Compound, Symmetry, System, experimental value, Theory, Remark, Result
HgAsP, Pna21, "temperature: 600, bands: hse06, carriers: holes, doping: 19", -, "AMSET without the carriers' screening of phonons (r2SCAN's bands fitted to HSE06's, with spin-orbit coupling)", -, "hole mobility at 600 K (AMSET) 42 cm²/(V s); μ_h (AMSET, 600 K, second-best axis) 34 cm²/(V s); relative contribution of polar optical phonons to hole scattering in the pure crystal at 600 K 91 %; inverse hole lifetime due to polar phonons in the impurity-free crystal at 600 K 81.4 per ps; AMSET-calculated mobility at 600 K for a hole concentration of 10¹⁹ cm⁻³ 38 cm²/(V s); p-type conductivity at p = 10¹⁹ cm⁻³ and 600 K (AMSET) 60 S/cm"
alpha-PtO2, P-3m1, -, -, r2SCAN+U, -, volume 12.0 Å3/atom
orthorhombic BeGa2SnO6, Pnma, -, -, HSE06 hybrid DFT, -, net magnetization 0.00 μB per atom
cubic Ca2Pd6H, Fm-3m, -, -, r2SCAN meta-GGA, -, shear elastic modulus 41 GPa; elastic modulus (E) 110 GPa
CaO2, Cmce, -, -, rev-vdW-DF2, -, net magnetization 0.00 μB per atom
tetragonal mercuric selenide (HgSe), P4_2/mnm, -, HgSe (F-43m): volume = 28.15 Å³/atom (diffraction), r2SCAN+D4, -, volume 30.8 Å3/atom
CaCdSi2As4, I-4, -, -, r2SCAN+rVV10, -, volume 24.1 Å3/atom
rhombohedral MoRe2B6, R-3m, -, -, r2SCAN meta-GGA, -, incompressibility 338 GPa
triclinic K2PrSbS4, P-1, -, -, r2SCAN+rVV10, -, ρ 3.54 g cm⁻³; energy relative to competing phases 27 meV atom⁻¹
rhombohedral Li5Nb5Rh5Tl2In3, R3m, -, -, r2SCAN+rVV10, -, ρ 9.35 g cm⁻³; energy relative to competing phases 42 meV atom⁻¹; cohesive energy (E_coh) 4.54 eV atom⁻¹
rhombohedral SrBi2Se4, R-3m, -, -, r2SCAN+rVV10, -, net magnetization 0.00 μB per atom
zinc blende magnesium selenide, -, -, -, DD-r2SCANH with spin-orbit coupling, -, difference between the lowest direct and fundamental band gaps (E_dir − E_g) in DD-r2SCANH 0.00 eV
4Hb-tantalum(IV) sulfide, P6_3/mmc, -, -, r2SCAN meta-GGA, -, "signed spin polarisation of the current (majority +, minority −) 0.00 %; lowest intraband plasma frequency over all polarization directions 1.10 eV; ω_p (maximum over directions) 4.25 eV; resistivity scaling figure of merit ρ_0 × λ 17.1 10⁻¹⁶ Ω m²; ρ × λ (best axis) 11.8 10⁻¹⁶ Ω m²; ρλ figure of merit along the least favorable axis 172.8 10⁻¹⁶ Ω m²"
orthorhombic Ni2PdP, Cmcm, -, -, r2SCAN meta-GGA, -, volume 11.8 Å3/atom
rhombohedral Ca3LaO4, R-3m, -, -, r2SCAN meta-GGA, -, "smallest eigenvalue of the plasma frequency tensor 0.15 eV; ω_p,mid/ω_p,max (principal values) 1; solar absorptance α_s (flat surface) 67 %; T_vis (daylight, 10 nm thick film) 69 %; plasmonic figure of merit −ε′/ε″ at 633 nm 0.00; reflectance at 633 nm 15 %"
orthorhombic Hf3RuOs2, Cmcm, -, -, r2SCAN meta-GGA, -, volume 17.6 Å3/atom
Cu2MgO4, I41/a, "gap: HSE06, wavelength: 365, period: 100, width: 30, height: 150", -, "Meep, on r2SCAN+U with the gap of HSE06", -, wire-grid extinction ratio (ER) at λ = 365 nm 33.5 dB; wire-grid polarizer transmittance at 365 nm 62 %
Ba4ScNb3O12, Im-3m, -, -, r2SCAN meta-GGA, the magnetic order is undecided, largest site-resolved magnetic moment 0.09 μB; μ_0M_s 0.03 T; magnitude of the spin polarization at the Fermi level 13 %; energy gain of the FM state over the most stable alternative spin configuration 1 meV per magnetic atom
monoclinic ordered PdSe0.5S1.5, P2_1, -, -, "r2SCAN with the gap of HSE06, with independent particles", -, film k at 248 nm 1.53; thin-film refractive index (n) at λ = 248 nm 1.90
monoclinic TlTaO2F2, P2_1/c, temperature: 300, -, Boltzmann equation in r2SCAN, -, mean relative phonon linewidth at 300 K (r2SCAN) 11.3 %
tetragonal Nb2Ni(310), I4/mcm, no spin, -, r2SCAN meta-GGA, -, surface energy γ 2.65 J/m^2
orthorhombic FeNiB2, Amm2, "double counting: fixed, bands: r2scan, kelvin: 600", -, r2SCAN+DMFT at 600 K with a fixed double counting, -, relative change in resistivity for a tenfold reduction in the assumed scattering rate 32 %; κ_e(600 K) from paramagnetic DMFT 12.7 W/(m K)
rhombohedral VFe9Co2Si4, R-3m, -, -, r2SCAN meta-GGA, -, largest site-resolved magnetic moment 2.78 μB; μ_0M_s 1.25 T; magnitude of the spin polarization at the Fermi level 32 %; energy gain of the FM state over the most stable alternative spin configuration 44 meV per magnetic atom
tetragonal Na2N, I4/mmm, -, -, r2SCAN+rVV10, -, ρ 1.45 g cm⁻³; energy relative to competing phases 69 meV atom⁻¹; cohesive energy (E_coh) 2.39 eV atom⁻¹; DOS at the Fermi level 0.45 per eV per atom
monoclinic RbMgAsO4, P2_1/m, -, -, HSE06 hybrid DFT, -, volume 18.4 Å3/atom
cubic K2Sn2S3(100), I2_13, -, -, r2SCAN+rVV10, perhaps lowered by a distortion, surface energy γ 0.44 J/m^2
SiTe2, I-42d, -, -, DD-RSH-CAM with spin-orbit coupling, -, calculated difference between the lowest direct and fundamental band gaps (E_dir − E_g) in DD-RSH-CAM 0.56 eV
As2S3, Pnma, -, -, HSE06+D3, -, net magnetization 0.00 μB per atom
cubic NiB4O7, F-43m, -, -, r2SCAN+U, -, ρ 3.65 g cm⁻³; energy relative to competing phases 128 meV atom⁻¹
rhombohedral NaLiSn2Br3Cl3(01-12), R3, -, -, r2SCAN+rVV10, -, surface energy γ 0.17 J/m^2
tetragonal YCo2Si2, I4/mmm, spin-orbit: if heavy, -, "phonons alone in r2SCAN, at 300 K", -, "phonon contribution to the electrical resistivity at 300 K at the r2SCAN level, with any spin-orbit coupling (SOC) correction included 12.12 micro-ohm cm; electron mean free path λ at 300 K (r2SCAN, with any SOC correction) 13.1 nm"
monoclinic LaV3O9(111), P2_1/m, -, -, r2SCAN meta-GGA, -, surface energy γ 0.44 J/m^2